Simulation summary

When fluorite-type cobalt disilicide [Fm3̄m, No. 225] ((001) in-plane biaxial strain of +1.6%) is calculated with GFN1-xTB (tight binding), the elastic strain energy is 3.595 meV atom⁻¹ and the avg. in-plane stress (+ = tension) is 2.594 GPa. When Cs2PdC2 [P-3m1] (at 0.5 GPa) is calculated with DFT (PBE), the volume strain εV is -2.253 %. When LaAu [Cmcm] (+1% biaxial strain in the (001) plane, other dimensions held) is calculated with r2SCAN meta-GGA, the DOS within ~0.2 eV of EF is 0.707 states/eV per atom, the ⟨vF⟩ is 4.641 10⁵ m/s, the elastic strain energy is 2.542 meV atom⁻¹ and the avg. in-plane stress (+ = tension) is 1.396 GPa. We ran HSE06@PBE on MgSnO₂ [P4mm, No. 99] (at 4 GPa) and found that its computed lowest direct band-gap energy E_dir is 2.417 eV. We ran DFT (PBE) on ordered Zn₀.₅Cd₀.₅Co₂O₄ [F4̄3m, No. 216] (remark: doubtful) and found that its harmonic mean of the directional hole effective masses is 4.133 m0. When LiCuTi₄S₈ [F4̄3m, No. 216] is calculated with GFN1-xTB (tight binding), the DOS within ~0.4 eV of EF is 0.922 states/eV per atom. We ran DFT (PBE) on SrCu₂P₂O₆ [I4/mcm, No. 140] (constrained to the SrCu₂B₂O₆ lattice) and found that its average nearest-neighbor distance is 1.694 Å and its ⟨dNN⟩ (P site, 3-fold coordination) is 1.539 Å. We ran PET-OMAD-S (machine-learned potential) on Ta2GeC [Immm] and found that its compression modulus is 178 GPa. We ran DFT (PBEsol) on ZrSi3O8 [Cm] and found that its heat of formation is -2.66 eV/atom. When NbV₃O₈ [Cm, No. 8] is calculated with PBE+U, the maximum atom-resolved spin moment is 1.840 μ_B. We ran r2SCAN meta-GGA on Fe₃GaBi [R3̄m, No. 166] and found that its magnetic moment is 1.43 μB/atom. We ran DFT (PBE) on ordered CdS₀.₇₅Se₀.₂₅ [P4̄3m, No. 215] (+1% uniaxial deformation along [110]) and found that its effective mass of electrons is 0.10 m0. When a 2D sheet of YLuCl₆ (in-plane εxx = εyy = +1.5%) is calculated with DFT (PBEsol), the electron affinity is 3.14 eV. We ran DFT (PBEsol) on GeSi2 [P-3m1] (+2% biaxial strain in the (0001) plane, other dimensions held) and found that its effective mass of electrons is 0.28 m0. We ran rSCAN on Mg₂CdIn₂SiO₈ [Cm, No. 8] and found that its effective mass of electrons is 0.30 m0. When VNbS₄ [Cmmm, No. 65] (at 4 GPa) is calculated with DFT (PBE), the computed E_gap is 0.00 eV. We ran DFT (PBE) on ZnTiO₃ (zinc metatitanate) [Pna2₁, No. 33] ((001) in-plane biaxial strain of -1.5%) and found that its elastic strain energy is 2.920 meV atom⁻¹ and its avg. in-plane stress (+ = tension) is -3.139 GPa. We ran SCAN on 2H-Si₀.₅Ge₀.₅ ((0001) in-plane biaxial strain of +3%) and found that its computed lowest direct band-gap energy E_dir is 0.275 eV. We ran r2SCAN meta-GGA on HfNbVWO₈ [Pmmm, No. 47] and found that its magnetic moment is 0.22 μB/atom. When ordered Ge₀.₂₅Si₀.₇₅O₂ [P3, No. 143] is calculated with DFT (PBEsol), the harmonic mean of the directional hole effective masses is 1.899 m0. We ran PBE+D3(BJ) on ordered WReS₂Te₀.₅Se₁.₅ [Pm, No. 6] (at 2 GPa) and found that its a-axis lattice constant is 5.569 Å, its lattice parameter b is 3.192 Å, its c is 12.37 Å, its D_calc is 9.315 g/cm^3, its average nearest-neighbor distance is 2.442 Å and its shortest center-to-vertex distance in the Re coordination polyhedron is 2.359 Å. We ran DFT (PBE) on Ca₃Cr₄Ga₄ [I4̄3m, No. 217] and found that its average volume per atom is 20.8 Å^3/atom. We ran DFT (PBE) on ScBi₃O₆ [R3, No. 146] and found that its average volume per atom is 15.7 Å^3/atom. We ran LAK on In (indium) [Pm3̄m, No. 221] and found that its average volume per atom is 32.0 Å^3/atom. Measurements on In (I4/mmm) find a volume of 25.49 Å³/atom (diffraction).